Computed values

Calculations on tetragonal Cs2MgPbTe4 [I-42m, #121] with DD-r2SCANH yield a calculated band gap E_g of 1.48 eV.
Calculations on CdGa2S4 [P-42m] with N12 (remark: without LO-TO splitting) yield a maximum zone-center phonon frequency (no LO-TO splitting) of 347 cm-1. Experimentally, CdGa2S4 (I-4) has a highest zone-centre phonon of 367 cm⁻¹ (infrared reflectivity).
Calculations on monoclinic CaZrBi2 [C2/m, #12] with DFT (LDA) yield a N(E) within ~0.4 eV of E_F of 0.362 states/eV per atom.
With DFT (PBEsol), we obtain for trigonal Zr2VC3 [P-3m1, #164] a N(E) within ~0.2 eV of E_F of 0.405 states/eV per atom, a G_VRH of 179.1 GPa, a Young's modulus (Voigt–Reuss–Hill average) of 436.1 GPa, a C11 of 482.3 GPa, a C12 of 135.4 GPa and a C13 of 150.3 GPa.
With DFT (PBEsol), we obtain for cubic Sr6ZrSe8 [Fm-3m, #225] a calculated band gap E_g of 1.81 eV.
Calculations on RbClF [I4/mmm] (on the lattice of CsClF) with DFT (r2SCAN) yield a min. optical phonon freq. at Γ (imag. as negative) of 44.22 cm-1, a direction-averaged optical dielectric constant of 2.340, a direction-averaged n(0) of 1.530 and a birefringence (n_e − n_o) of 0.402.
Calculations on monoclinic InGaAl4N3P3 [Cm, #8] (uniaxial strain ∥ [100]: -1.5%) with DFT (PBEsol) yield a mean atomic volume of 15.6 Å³ per atom.
Calculations on BaZnGa3 [I-4m2] with AM05 yield a mean atomic volume of 21.4 Å³ per atom.
With PET-MAD-S 1.6+D3(BJ) (machine-learned potential), we obtain for La2SeF2Cl2 [R-3m] (+2.4% uniaxial strain along [1-100]) (remark: without LO-TO splitting) a maximum zone-center phonon frequency (no LO-TO splitting) of 306 cm-1.
Calculations on orthorhombic EuPdZnAl2 [Fmm2, #42] with DFT (r2SCAN) yield a mean atomic volume of 19.6 Å³ per atom.
Calculations on trigonal B3N2As [P3m1, #156] (at 6 gigapascals) with LAK yield a N(E) within ~0.2 eV of E_F of 0.060 states/eV per atom.
Calculations on Sr2Ir [Fm-3m] with MACE-MPA-0 (machine-learned potential) yield a mean atomic volume of 32.7 Å³ per atom.